Sc3AgAl2 (#123) by r2SCAN (remark: without LO-TO splitting) -> top optical phonon 291 cm-1
ZrTiZn2Si4 (#99) by HSE03 -> theoretical band gap 0.00 eV
Al3BP3As (#25), biaxial ε∥ = -1.5%, (001) plane by r2SCAN -> energy relative to the unstrained cell 4.401 meV/atom, mean in-plane stress, positive in tension -2.579 GPa
La3YIn2Se3S3 (#8) by PBEsol -> elastic Debye temperature 184.4 K
Fe2Mn3Ni (#12), lattice fixed to that of Fe2Pd3Ni by PBEsol -> net moment 2.30 μB/atom
SrMg2TeO6 (#148) by r²SCAN+D4 -> theoretical smallest direct gap 4.324 eV
NbCoNiSi2 (#119) by HSE12 (remark: doubtful) -> lowest optical phonon at the zone centre (negative if imaginary) 148.9 cm⁻¹
Bi2Sn3Sb6 (#160) by HSE06 -> energy of formation 0.03 eV/atom
MgHgTe2 (Amm2) by HSE06 -> density 5.713 g/cm³, mean distance to the nearest neighbour 2.817 Å, lattice constant a 4.632 Å, lattice constant b 9.258 Å, lattice constant c 13.02 Å, mean distance from Hg to its 6 nearest neighbours 3.006 Å
Y4CuIr3 (Im-3m) by PET-OMAD-S (machine-learned potential) -> energy of formation -0.65 eV/atom
Pb6SSeTe4 (#156) by vdW-DF-cx -> hole mass (harmonic mean over directions) 0.155 m_e
InB3As2Sb2 (#115), lattice fixed to that of InB3P2Sb2 by r2SCAN -> mean distance to the nearest neighbour 2.216 Å, mean distance from the As site to its 2 nearest neighbours 2.126 Å
ScZr3 (#187), lattice fixed to that of YZr3 by HISS+SOC -> density of states within about 0.2 eV of the Fermi level 0.684 states/eV per atom, mean Fermi velocity 3.509 10⁵ m/s
CsAgH3 (#139) by r2SCAN -> hole mass (harmonic mean over directions) 0.608 m_e, shear modulus (Hill average) 7.58 GPa, Young's modulus (Hill average) 19.12 GPa, elastic constant C11 25.78 GPa, elastic constant C12 1.93 GPa
HfV5W2 (#139) by r²SCAN+SOC -> volume 14.8 Å³/atom
B2 RhAl (Pm-3m), +2% biaxial strain in the (111) plane by PBEsol -> theoretical band gap 0.00 eV
ferruccite (NaBF4) (#63) by HSE06 -> lattice constant a 6.883 Å, lattice constant b 6.250 Å, lattice constant c 6.865 Å, density 2.469 g/cm³, mean distance to the nearest neighbour 1.552 Å; vs experimental value: a = 6.842, b = 6.272, c = 6.795 Å (293 K, synchrotron powder XRD, on the paper's own axes), density 2.47 g/cm³ (orthorhombic, 293 K)
Fr2Li3Cl5 (C2/m) by r2SCAN (remark: without LO-TO splitting) -> top optical phonon 387 cm-1
AgCd2GaTe4 (#121), biaxial ε∥ = +1%, (001) plane by PBEsol -> energy relative to the unstrained cell 0.873 meV/atom, mean in-plane stress, positive in tension 0.433 GPa
ZrCuGa5 (P4/mmm) by PET-OMat-S (machine-learned potential) -> energy of formation -0.26 eV/atom
Al4NP2Sb (#156) by PBEsol -> elastic constant C33 165.7 GPa, elastic constant C44 28.43 GPa, Poisson's ratio (Hill average) 0.383, Vickers hardness (empirical estimate) 3.104 GPa, longitudinal speed of sound in a polycrystal 5.775 km/s, transverse speed of sound in a polycrystal 2.517 km/s
Mg4RhAg (#123) by HSE12s (remark: without LO-TO splitting) -> top optical phonon 342 cm-1
Na2Mg2PSb (#99) by PET-OMat-S (machine-learned potential) -> shear modulus (Hill average) 18.46 GPa, Young's modulus (Hill average) 46.22 GPa, elastic constant C11 69.68 GPa, elastic constant C12 6.04 GPa, elastic constant C13 17.43 GPa, elastic constant C33 58.51 GPa
AgCuAl2Se4 (I-4) by LC-ωPBE -> elastic constant C33 93.99 GPa, elastic constant C44 34.80 GPa, Poisson's ratio (Hill average) 0.336, longitudinal speed of sound in a polycrystal 4.620 km/s, transverse speed of sound in a polycrystal 2.298 km/s, elastic Debye temperature 271.9 K